Simulation summary

PBEsol gives Ti3MoSi3Ge in Pm (+3% biaxial strain in the (001) plane, other dimensions held) a density of electronic states g(E) within roughly 0.2 eV on either side of the Fermi level of 0.719 states/eV per atom.
SevenNet-l3i5 (machine-learned potential) predicts that ceria (CeO2) in Fm-3m has a Voigt–Reuss–Hill shear modulus of 66.45 GPa, a Young's modulus (Voigt–Reuss–Hill average) of 176.6 GPa, an elastic stiffness coefficient c<sub>11</sub> of 318.5 GPa, an elastic stiffness coefficient c<sub>12</sub> of 98.55 GPa, an elastic stiffness coefficient c<sub>44</sub> of 46.85 GPa and a polycrystalline Poisson's ratio ν (Hill average) of 0.329. Experimentally, CeO2 (Fm-3m) has a shear modulus of 82.7 GPa (cubic fluorite, ceramic, ultrasonic shear sound speed and XRD density), a Young's modulus of 249 GPa (fluorite, polycrystal, 298 K), a C11 of 403 GPa (Brillouin scattering), a C12 of 105 GPa (fluorite, single crystal, 298 K), a C44 of 60 GPa (fluorite, single crystal, 298 K) and a Poisson's ratio of 0.311 (cubic).
PBEsol gives InGaAl4N6 in Cm (+0.8% biaxial strain in the (100) plane) (remark: doubtful) a harmonic mean of the directional hole effective masses of 0.880 m_e.
PBEsol gives trigonal Al<sub>3</sub>NP<sub>2</sub> in P3m1 (at the lattice parameters of Ga<sub>3</sub>NP<sub>2</sub>) a mean nearest-neighbour distance of 2.139 Å and an Al-site bond distance averaged over the first neighbor shell of 2.216 Å.
PET-OMat-S (machine-learned potential) gives cubic Li<sub>3</sub>NbS<sub>4</sub> (lithium niobium sulfide) in P-43m a V/N of 28.2 Å³ per atom.
PBE+U gives Eu3STe2 in P-3m1 a net magnetization of 3.50 μ_B/atom.
SevenNet-0 (machine-learned potential) predicts that monoclinic Na<sub>2</sub>H<sub>3</sub>CO<sub>4</sub>F in P2<sub>1</sub>/m ((010) in-plane biaxial strain of -1%) has a V/N of 10.2 Å³ per atom.
PET-MAD-S 1.6 (machine-learned potential) predicts that NbSiC2 in P3m1 (-1% biaxial strain in the (0001) plane) has a strain-induced change in total energy of 3.076 meV per atom and an average in-plane stress (tensile positive) of -3.958 GPa.
PBEsol gives Ca2SnTiO6 in P4/mmm a harmonic mean of the directional hole effective masses of 1.148 m_e.
GW (G0W0 from PBE) predicts that sinoite (disilicon dinitride oxide) ((001) in-plane biaxial strain of +1%) has a computed minimum direct band gap of 6.816 eV.
PBE+U gives rhombohedral BaAl<sub>2</sub>SnO<sub>6</sub> (barium aluminum tin oxide) in R32 a computed minimum direct band gap of 0.344 eV.
LDA gives monoclinic InGa<sub>3</sub>P<sub>4</sub> (indium gallium phosphide) in Cm ((100) in-plane biaxial strain of +3.6%) an average electron effective mass of 0.10 m_e.
CHGNet 0.3.0 (machine-learned potential) gives hexagonal Ti<sub>2</sub>InC (titanium indium carbide) in P6<sub>3</sub>/mmc a lowest optical phonon frequency at Γ (imaginary shown as negative) of 42.36 cm^-1.
PBEsol predicts that tetragonal Ba<sub>2</sub>ScNbO<sub>6</sub> (barium scandium niobium oxide) in P4/mmm ((001) in-plane biaxial strain of -1%) has a lattice strain Δd/d<sub>0</sub> of the (001) planes of 0.642 %.
PW91 predicts that rhombohedral Cd<sub>4</sub>HgS<sub>5</sub> (cadmium mercury sulfide) in R3m has a V/N of 26.3 Å³ per atom.
SevenNet-l3i5 (machine-learned potential) gives orthorhombic HfTaSi (hafnium tantalum silicide) in Pnma a V/N of 17.7 Å³ per atom.
PBEsol predicts that trigonal Sn<sub>3</sub>SeTe<sub>2</sub> in P-3m1 (remark: doubtful: it includes the strain energy of another functional's geometry) has a formation enthalpy of -0.32 eV per atom.
PBE gives monoclinic TaVS<sub>5</sub> (tantalum vanadium sulfide) in Pm (under an applied pressure of 9 GPa) a V/N of 18.0 Å³ per atom.
r²SCAN predicts that triclinic In<sub>5</sub>Al<sub>3</sub>N<sub>8</sub> (indium aluminum nitride) in P1 has an E<sub>rel</sub> (reference: C2/m ordering, 50% unlike pairs) of -287.8 meV per atom.
PW91 predicts that cubic Cs<sub>3</sub>Rb intermetallic in Fm-3m ((111) in-plane biaxial strain of +1%) has a density of electronic states g(E) within roughly 0.2 eV on either side of the Fermi level of 0.740 states/eV per atom and an average v<sub>F</sub> of 5.846 10⁵ m/s.
PBEsol predicts that trigonal magnesium germanium nitride in P3m1 has a unit cell dimension a of 3.209 Å, a unit-cell edge length c of 5.369 Å, a volumetric mass density of 4.333 g/cm³, a mean nearest-neighbour distance of 1.875 Å, a shortest center-to-vertex distance in the Mg coordination polyhedron of 1.987 Å and a longest Mg–X distance (X = first-shell neighbor) of 2.148 Å. Experimentally, MgGeN2 (Pna21) has a density of 4.41 g/cm³ (X-ray density, X-ray powder diffraction).
LDA gives rock-salt InN in Fm-3m a compression modulus of 189 GPa. When it is measured, the bulk modulus is 170 GPa (rocksalt).
PET-MAD-S 1.6 (machine-learned potential) gives ordered In0.25Ga0.25Al0.5N in Cm, monoclinic (+1.5% uniaxial strain along [001]) a V/N of 11.9 Å³ per atom.
MS2 predicts that monoclinic Ta<sub>3</sub>Nb<sub>2</sub>Ru<sub>5</sub> intermetallic in P2/m (remark: doubtful: it includes the strain energy of another functional's geometry) has a formation enthalpy of -0.32 eV per atom.
PBE+D3(BJ) predicts that Nb2Se3Te in P3m1 has a formation enthalpy of -0.73 eV per atom.
PBE+D3(BJ) gives hexagonal WMoSe<sub>4</sub> (tungsten molybdenum selenide) in P-6m2 ((0001) in-plane biaxial strain of -1.6%) a lowest optical phonon frequency at Γ (imaginary shown as negative) of 29.83 cm^-1, a ⟨ε<sub>∞</sub>⟩ of 13.72 and a directionally averaged long-wavelength refractive index of 3.704.
MS2 gives tetragonal Pt<sub>2</sub>GeSi in P4mm a density of electronic states g(E) within roughly 0.2 eV on either side of the Fermi level of 0.152 states/eV per atom and an average v<sub>F</sub> of 7.992 10⁵ m/s.
r2SCAN+D3(BJ) predicts that Sb2O3 in Fd-3m (-0.5% biaxial strain in the (001) plane) (remark: doubtful) has a harmonic mean of the directional hole effective masses of 1.950 m_e.
PET-OMat-S (machine-learned potential) predicts that trigonal Zn<sub>2</sub>SeTe in P3m1 has an elastic stiffness coefficient c<sub>44</sub> of 18.89 GPa, a polycrystalline Poisson's ratio ν (Hill average) of 0.291, an isotropic aggregate V<sub>P</sub> of 3.817 km/s, a transverse acoustic velocity v<sub>T</sub> in polycrystalline form of 2.072 km/s and a θ<sub>D</sub> from elastic constants of 230.6 K.
PET-OMat-S (machine-learned potential) gives orthorhombic GeSi<sub>3</sub>O<sub>8</sub> in Immm ((010) in-plane biaxial strain of +3%) a V/N of 8.9 Å³ per atom.
PET-MAD-S 1.6 (machine-learned potential) predicts that tetragonal InGaN<sub>2</sub> (indium gallium nitride) in P4/mmm has a Voigt–Reuss–Hill shear modulus of 122.3 GPa, a Young's modulus (Voigt–Reuss–Hill average) of 308.5 GPa, an elastic stiffness coefficient c<sub>11</sub> of 404.9 GPa, an elastic stiffness coefficient c<sub>12</sub> of 77.92 GPa, an elastic stiffness coefficient c<sub>13</sub> of 162.1 GPa and an elastic stiffness coefficient c<sub>33</sub> of 323.6 GPa.
PBE+D3(BJ) predicts that trigonal Sn<sub>2</sub>S<sub>3</sub>Se in P3m1 ((0001) in-plane biaxial strain of -2%) has a strain-induced change in total energy of 8.775 meV per atom and an average in-plane stress (tensile positive) of -3.068 GPa.